First-principles data

* ClNaO$_2$ (space group C2/c), +1% [001] uniaxial strain, lateral dimensions fixed: DFT-HSE06 calculated electronic band gap 4.29 eV
* CHf$_3$N$_3$Zr (space group Pm$\bar{3}$m): PET-OMAD-S (machine-learned potential) average volume per atom 11.7 Å3/atom
* Ti2Co3Al (space group P4/mmm): PET-OMat-S (machine-learned potential) C44 82.40 GPa, polycrystalline Poisson's ratio ν (Hill average) 0.293, speed of sound (longitudinal, polycrystalline) 6.353 km/s, polycrystalline transverse sound velocity 3.439 km/s, Debye temperature derived from elastic moduli 489.0 K
* PbSe$_5$Zn$_4$ (space group Imm2): DFT-PBEsol (remark: doubtful) harmonic mean of the directional hole effective masses 0.653 m_0
* Mg4ZnS2Se3 (space group Imm2), -1.5% biaxial strain in the (001) plane: r²SCAN+D4 average volume per atom 23.6 Å3/atom
* S$_4$V$_5$ (space group I4/m): vdW-DF3-opt1 calculated electronic band gap 0.00 eV
* CdZnSe2 (space group I-42d): DFT-r2SCAN E$_{form}$ -0.80 eV per atom
* Mo$_3$NbTi$_2$ (space group Pm): rVV10 calculated electronic band gap 0.00 eV
* alpha-GeSe (space group Pnma): r²SCAN+rVV10 mass density 5.298 g/cm³, mean NN distance 2.555 Å, length of lattice vector a 11.01 Å, b 3.804 Å, length of lattice vector c 4.538 Å, avg. NN distance at the Ge site (3 neighbors) 2.559 Å [expt.: density = 5.56 g/cm³ (orthorhombic), a = 10.818, b = 3.833, c = 4.388 Å (powder XRD, on the paper's own axes)]
* Ag$_2$PbSe$_4$Zn (space group I$\bar{4}$2m), P = 3 GPa: PBEsol+D3(BJ) near-Fermi-level density of states (DOS, window half-width ≈ 0.2 eV) 0.264 states/eV per atom
* Cl$_2$HfS$_2$ (space group P$\bar{1}$): PET-MAD-S 1.6+D3(BJ) (machine-learned potential) Hill shear modulus 15.50 GPa, polycrystalline Young's modulus (Hill) 38.64 GPa, highest phonon frequency at q = 0 for the cell used in the calculation 538.4 cm^-1, polycrystalline Poisson's ratio ν (Hill average) 0.246
* Rb3KS2 (space group P-4m2): DFT-PBEsol isotropically averaged refractive index n(λ → ∞) 1.802, double refraction (n$_e$ − n$_o$) 0.001
* Cr3VCN (space group Imm2): DFT-HSE06 E$_{form}$ 0.28 eV per atom
* Mg2SiO4 (space group Fd-3m), -3.6% biaxial strain in the (001) plane, other dimensions held: optB88-vdW calculated minimum direct energy gap 5.584 eV [expt.: unstrained Mg2SiO4 (forsterite, olivine, Pnma): band gap = 8.8 eV (approximate)]
* HfS$_3$Se$_3$Zr$_2$ (space group P3m1): rVV10 conduction-band effective mass 0.60 m_0
* H$_3$KNa$_2$ (space group Immm): DFT-PBEsol average volume per atom 17.0 Å3/atom
* FeLaSi$_3$ (space group I4mm): mBEEF average volume per atom 16.5 Å3/atom
* AgBa$_2$CuF$_2$Te$_2$ (space group P$\bar{4}$m2): mTASK calculated minimum direct energy gap 2.367 eV
* Al$_2$Ru$_3$Sn (space group P$\bar{3}$m1), using the Fe$_3$Al$_2$Sn cell parameters: DFT-HSE06 calculated electronic band gap 0.00 eV
* Ba$_2$Ca$_2$OP$_2$ (space group I4/mmm): DFT-PBEsol Debye temperature derived from elastic moduli 326.7 K
* Mo$_5$W (space group P4/mmm): DFT-PBEsol phonon contribution to the basal-plane electrical resistivity at 300 K 5.819 micro-ohm cm, ρ$_{ph}$(300 K) along c 6.180 micro-ohm cm, λ$_{ep}$ 0.404, electron mean free path λ (300 K) 12.32 nm
* Si$_3$W$_2$Zn (space group P4mm): DFT-PBEsol calculated electronic band gap 0.00 eV
* Y2NiZnSi2 (space group Pmm2), at 7.5 GPa: DFT-r2SCAN lowest zone-center optical phonon frequency (negative if imaginary) 122.8 cm^-1
* Ta$_2$V$_2$W (space group R$\bar{3}$m), using the V$_2$WMo$_2$ cell parameters: DFT (LDA) near-Fermi-level density of states (DOS, window half-width ≈ 0.2 eV) 1.177 states/eV per atom